{"compound": "triclinic AgHg2AuO4", "space_group": "P-1", "method": "DFT-HSE06", "calculated direct gap E_g^dir [eV]": 2.14}
{"compound": "cubic Rb2NaCuCl6", "space_group": "Fm-3m", "method": "DFT-HSE06", "calculated direct gap E_g^dir [eV]": 1.55, "ρ_calc [g/cm^3]": 2.95}
{"compound": "pyrite-type manganese diselenide", "method": "DFT-HSE06", "calculated direct gap E_g^dir [eV]": 1.88}
{"compound": "TlLuO2", "space_group": "R-3m", "method": "DFT-HSE06", "calculated direct gap E_g^dir [eV]": 2.14}
{"compound": "trigonal Ba8Hf3Nb4O24", "space_group": "P-3m1", "method": "DFT-HSE06", "calculated direct gap E_g^dir [eV]": 4.67, "calculated E_g (with SOC) [eV]": 4.63, "ρ_calc [g/cm^3]": 7.07, "energy relative to competing phases [meV atom⁻¹]": -2}
{"compound": "rhombohedral Na2TcI6", "space_group": "R-3", "method": "r²SCAN+rVV10", "calculated direct gap E_g^dir [eV]": 1.25}
{"compound": "orthorhombic Zn2NCl", "space_group": "Pna21", "method": "DFT-HSE06", "calculated direct gap E_g^dir [eV]": 3.61, "measured": "band gap = 3.21 eV"}
{"compound": "trigonal PtSeS", "space_group": "P3m1", "method": "DFT-HSE06", "calculated direct gap E_g^dir [eV]": 1.15}